DFT results

TaRuNiZn in F-43m, No. 216; HSE06; mean atomic volume 13.8 A^3/atom
sphalerite-type cadmium telluride, -2% equibiaxial strain in (110); PBEsol; mean atomic volume 33.5 A^3/atom [measured: unstrained CdTe (F-43m): volume 34.01 Å³/atom (diffraction)]
HfNb2Mo in Immm, No. 71; PBEsol; mean atomic volume 17.7 A^3/atom
Ta5Pt2 in I4/mmm; HISS; mean atomic volume 17.2 A^3/atom